Computed values

Experiment gives LaFeO3 (Pnma) at ambient pressure an ordered moment of 4.6 μB (for Fe). Within DFT (LDA), cubic lanthanum orthoferrite [Pm$\bar{3}$m, No. 221] (under 3 GPa) is found to have an electronic DOS in a window of about ±0.2 eV centered on the Fermi energy of 0.433 states/eV per atom, a degree of spin polarisation around E$_F$ of -56.26 % and a largest atomic spin magnetic moment of 2.663 μB.
InGa3Al2P2As4 [P1] (-1% uniaxial strain along [100]) was studied in GFN1-xTB (tight binding), where its volume equals 22.9 Å3/atom.
orthorhombic Nb1 Si6 Ta2 [C222, No. 21] (+0.8% (001) biaxial strain) was studied in PET-OMAD-S (machine-learned potential), where its ΔE vs. the undeformed cell equals 1.907 meV atom⁻¹ and its average in-plane stress (σ$_{xx}$ + σ$_{yy}$)/2 (tensile > 0) equals 2.625 GPa.
Within HSE06@PBE, trigonal Cd1 Mg1 Te2 [P3m1, No. 156] is found to have a theoretical band gap of 1.95 eV.
When Al1 Ga1 O3 (alloy, R-3c) is measured, the band gap is 6.45 eV (film, XPS energy-loss onset). monoclinic Al1 Ga1 O3 [Cm, No. 8] (-3% (001) biaxial strain) was studied in HSE06@PBE, where its theoretical minimum direct band gap equals 5.471 eV.
In the lab, Pb (Fm-3m) at ambient pressure shows a density of 11.3 g/cm³ (300 K). In the lab, Pb (cF4, Fm-3m) at ambient pressure shows a = 4.95 Å (298 K). face-centered cubic metallic lead (under 1 GPa) was studied in DFT-PBEsol, where its a equals 4.902 Å, its D$_{calc}$ equals 11.68 g cm⁻³, its average nearest-neighbor distance equals 3.466 Å, its shortest center-to-vertex distance in the Pb coordination polyhedron equals 3.466 Å, its maximum distance from Pb to its first-shell neighbors equals 3.466 Å and its relative change in volume ΔV/V$_0$ equals -1.981 %.
Within DFT-r2SCAN, trigonal Co1 Cu2 [P$\bar{3}$m1, No. 164] (remark: doubtful: it includes the strain energy of another functional's geometry) is found to have a formation energy from the elements of 0.09 eV/atom.
Within DFT-PBEsol, Hg4ZnSe5 [R3m] (+1% biaxial strain in the (0001) plane) is found to have a theoretical band gap of 0.00 eV.